GaNO2Zn2 (space group Cmc21, No. 36) was studied in HSE06, where its theoretical band gap Eg equals 2.61 eV.
In experiments on Ba2BiInS5 (Cmc21), the band gap is 1.55 eV. Within HSE06 with spin-orbit coupling, Ba2BiInS5 (space group Cmc21) is found to have a theoretical band gap Eg of 2.05 eV.
scandium titanium nitride (Sc5TiN6) (space group C2/m, No. 12) was studied in r2SCANh, where its theoretical band gap Eg equals 0.00 eV.
Within r2SCAN+U, lutetium indium tungsten oxide (Lu7InW8O32) (space group C2, No. 5) is found to have a theoretical band gap Eg of 1.51 eV.
Within r2SCANh, LaSc15In16O48 (space group R3) is found to have a theoretical band gap Eg of 4.58 eV.
Within r2SCAN, sodium zinc phosphide (NaZnP) (space group P4/nmm, No. 129) is found to have a theoretical band gap Eg of 1.21 eV.
lead bismuth sulfide (PbBi2S4) (space group Pnma, No. 62) was studied in HSE06, where its theoretical band gap Eg equals 1.53 eV.
Cd3Hg2S4Se (space group I-4m2, No. 119) was studied in r2SCAN, where its theoretical band gap Eg equals 0.50 eV.
TaNbO4 (space group C2/m) was studied in HSEsol, where its theoretical band gap Eg equals 0.84 eV.
Within PBE0, calcium magnesium oxide (Ca2MgO3) (space group P-3m1, No. 164) is found to have a theoretical band gap Eg of 6.48 eV.
Sm2Zr2O7 (space group Fd-3m) was studied in an optimally tuned hybrid (remark: 4f levels left out), where its theoretical band gap Eg equals 5.50 eV.
Measurements on P4RuSi4 (P1) find a band gap of 1.9 eV (powder, diffuse reflectance). P4RuSi4 (space group P1, No. 1) was studied in HSE06, where its theoretical band gap Eg equals 2.24 eV.
F6Mg4O (space group P42/nmc, No. 137) was studied in TASK, where its theoretical band gap Eg equals 8.60 eV.
zirconium telluride (Zr3Te) (space group I-4, No. 82) was studied in HSE06, where its theoretical band gap Eg equals 0.00 eV.
Within r2SCAN+U+rVV10, Cs3Fe2Cl9 (space group P-3m1) is found to have a theoretical band gap Eg of 2.24 eV.
strontium magnesium oxide (SrMgO2) (space group Pnma, No. 62) was studied in HSE06, where its theoretical band gap Eg equals 4.69 eV.
zirconium titanium carbide (ZrTi5C6) (space group C2/m, No. 12) was studied in r2SCAN, where its theoretical band gap Eg equals 0.00 eV.
Within HSE06, silver osmium vanadium fluoride (Ag8OsV7F48) (space group R-3, No. 148) is found to have a theoretical band gap Eg of 2.16 eV.
Within HSE06, strontium cobalt oxide (Sr18Co12O35) (space group P1, No. 1) is found to have a theoretical band gap Eg of 2.08 eV.
Within HSE06, In2AsP (space group P-4m2) is found to have a theoretical band gap Eg of 0.83 eV.
potassium platinum antimonide (K6PtSb2) (space group R-3m, No. 166) was studied in HSE06, where its theoretical band gap Eg equals 0.67 eV.
strontium vanadium oxide (Sr16V12O39) (space group P1, No. 1) was studied in r2SCAN+U, where its theoretical band gap Eg equals 0.34 eV.
K16Na16O47STe16 (space group P1, No. 1) was studied in HSE06, where its theoretical band gap Eg equals 4.47 eV.
Within HSE06, silver tin selenide (Ag4SnSe4) (space group Cmcm, No. 63) is found to have a theoretical band gap Eg of 0.10 eV.